DFT results

Task: estimate the HSE06 result for osmium tungsten oxide (OsW$_{11}$O$_{36}$) (P4mm).
Answer: theoretical band gap 0.4 eV

Task: estimate the HSE06 result for silver indium zirconium fluoride (AgInZrF$_{8}$) (Cc).
Answer: theoretical band gap 4.9 eV

Task: estimate the G0W0 with spin-orbit coupling result for yttrium sesquioxide (P4$_{2}$/nmc).
Answer: theoretical band gap 5.1 eV
When Y2O3 (Ia-3) is measured, the band gap is 5.6 eV (approximate).

Task: estimate the r²SCAN result for Ga$_{5}$V$_{4}$O$_{16}$(AsO$_{4}$)·H$_{2}$O (P1).
Answer: theoretical band gap 3.9 eV

Q: What does r²SCAN+rVV10 give for BrCu$_{2}$FGa$_{2}$La$_{4}$Si$_{2}$ (R3m)?
A: The theoretical band gap is 0.0 eV.

Q: What does HSE06 give for Ba4Ca8H21F3 (P-62m)?
A: The theoretical band gap is 3.9 eV.

Task: estimate the HSE06 result for barium silver oxide (Ba$_{2}$AgO$_{3}$) (Pbcm).
Answer: theoretical band gap 2.0 eV

Q: What does HSE06 give for BrCl$_{3}$GeMgSeZn (Pm)?
A: The theoretical band gap is 2.9 eV.

Task: estimate the HSE06 result for ordered WTe$_{0.5}$SeS$_{0.5}$ (P3m1).
Answer: theoretical band gap 1.1 eV

Q: What does r²SCANh give for tribarium tungstate (Fm-3m)?
A: The theoretical band gap is 4.0 eV.

Task: estimate the HSE06 result for Ba$_{10}$Cu$_{2}$Nb$_{15}$O$_{50}$Rb$_{3}$ (Pm).
Answer: theoretical band gap 1.5 eV

Task: estimate the HSE06 result for the Th-Bi compound Th$_{5}$Bi$_{3}$ (P6$_{3}$/mcm).
Answer: theoretical band gap 0.0 eV

Task: estimate the GW (G₀W₀@r²SCAN) result for cubic distrontium silicide (start: r²SCAN).
Answer: theoretical band gap 1.0 eV

Task: estimate the HSE06 result for potassium scandium oxide (KScO$_{2}$) (P6$_{3}$/mmc).
Answer: theoretical band gap 5.5 eV

Task: estimate the HSE06 result for TlLaMo2O8 (I-4).
Answer: theoretical band gap 3.0 eV

Q: What does G0W0 with spin-orbit coupling give for zinc indium selenide (Fd-3m)?
A: The theoretical band gap is 1.2 eV.
Experimentally, ZnIn2Se4 (I-4) has a band gap of 1.82 eV.

Q: What does an optimally tuned hybrid with spin-orbit coupling give for CuMgSiPN4 (I-4)?
A: The theoretical band gap is 3.8 eV.

Q: What does r²SCAN give for orthorhombic yttrium barium cuprate?
A: The theoretical band gap is 0.0 eV.

Task: estimate the HSE06 result for CaInLaO$_{6}$Sn (Pc).
Answer: theoretical band gap 4.3 eV

Task: estimate the HSE06 result for LiO$_{4}$SiTi (C222$_{1}$) (no spin).
Answer: theoretical band gap 1.7 eV

Q: What does r²SCAN+rVV10 give for KBa3Ag4 (Pmm2)?
A: The theoretical band gap is 0.0 eV.

Q: What does r²SCAN give for silver(II) pyrosulfate (C2/c)?
A: The theoretical band gap is 0.9 eV.

Task: estimate the HSE06 result for indium chromium oxide (In$_{2}$Cr$_{3}$O$_{12}$) (Ia-3d).
Answer: theoretical band gap 3.7 eV

Task: estimate the r²SCAN+rVV10 result for stannite-type Cu$_{2}$GeTe$_{4}$Zn.
Answer: theoretical band gap 0.0 eV

Task: estimate the r²SCAN result for Cl$_{2}$Cu$_{3}$O (Imm2).
Answer: theoretical band gap 0.0 eV

Task: estimate the HSE06 result for ordered Cs$_{0.5}$Li$_{0.5}$Al$_{2}$SbTe$_{2}$ (Imm2).
Answer: theoretical band gap 1.8 eV

Task: estimate the HSE06 result for gold gallium oxide (AuGaO$_{2}$) (I-4m2).
Answer: theoretical band gap 1.1 eV

Q: What does HSE06 give for HP$_{3}$Si$_{2}$ (Cc)?
A: The theoretical band gap is 2.0 eV.

Q: What does r²SCAN give for Ba5Sc2NbO9Br2 (P4mm)?
A: The theoretical band gap is 0.0 eV.

Q: What does HSE06 give for ZnO (R-3)?
A: The theoretical band gap is 2.6 eV.
In the lab, ZnO (phase not stated) shows a band gap of 3.2 eV (probably optical gap).

Task: estimate the r²SCAN result for NP-LaPtSn.
Answer: theoretical band gap 0.0 eV

Task: estimate the r²SCAN result for platinum gallium germanide (Pt$_{2}$Ga$_{3}$Ge) (Pn-3m).
Answer: theoretical band gap 0.0 eV